Computed values

Formula, Space group, Case, Functional, Remark, Result, observed
yttrium rhodium antimonide (YRhSb), #62, spin-unpolarized, r2SCAN, -, ρ_calc 8.19 g/cm³; cohesive energy 5.15 eV atom⁻¹; electronic DOS g(EF) 0.452 per eV per atom, -
AlZnPSe, #160, cobalt on the aluminum site, "r2SCAN, against HSE06's band edges", -, donor ionization energy ΔED from the conduction band edge 2.41 eV; acceptor ionisation energy (EA − EV) 0.70 eV; ionisation energy of the defect's deepest level with respect to the closer band edge 0.70 eV, -
Zr3O, R32, -, r2SCAN, -, "specific surface energy of the easiest face in its most favourable termination 1.72 J/m2; Φ (lowest-energy face, lowest-energy termination) 3.79 eV", -
dysprosium manganese silicide (DyMnSi), #62, -, r2SCAN, 4f moments left out, maximum local magnetic moment 3.62 Bohr magnetons; magnetisation μ0M 0.00 T; abs(P(EF)) 0.00 %; energy advantage of parallel spin alignment over the best alternative arrangement -132 meV per magnetic atom, "ordered moment 9.1 μB (for Dy, give or take 0.2, at 2 K, by neutron diffraction, on a powder)"
ordered HgTe₀.₈S₀.₂, #156, -, r2SCAN+rVV10, -, bulk modulus K 44 GPa, -
silver cadmium aluminum oxide (AgCd₂AlO₄), #121, -, HSE06, -, computed lowest direct bandgap 1.78 eV; computed band gap in the presence of spin-orbit coupling 1.34 eV, -
platinum tin telluride (PtSnTe), #198, start: HSE06, GW (G0W0@HSE06), -, computed E_gap 0.39 eV, -
ErIrP, I41md, -, r2SCAN, -, G-modulus 51 GPa; modulus of elasticity 139 GPa, -
TeSeO4, Ima2, -, r2SCAN, -, STH binding energy 0.54 eV; energy of the self-trapped hole level above the valence band maximum 1.41 eV, -
intermetallic CaRh, #63, -, r2SCAN, -, rms Fermi velocity 5.44 10⁵ m/s; plasma frequency along the a axis 1.19 eV; intraband plasma frequency for b-axis polarisation 4.85 eV; unscreened plasma frequency along c 5.07 eV, -
barytocalcite BaCaC₂O₆, -, -, r2SCAN, -, energy of the self-trapped hole level above the valence band maximum 2.05 eV; STH binding energy 0.829 eV, -
Li2HgSiSe4, Pmn21, -, HSE06, -, computed lowest direct bandgap 2.45 eV; computed band gap in the presence of spin-orbit coupling 2.34 eV, -